compound, symmetry, system, theory, volume [Å³ per atom], expt.
double perovskite strontium magnesium tungstate, No. 87, -1% biaxial strain in the (001) plane, PET-OMAD-S (machine-learned potential), 12.1, -
WO3, P4/nmm, -, r²SCAN, 14.0, volume = 13.83 Å³/atom (diffraction)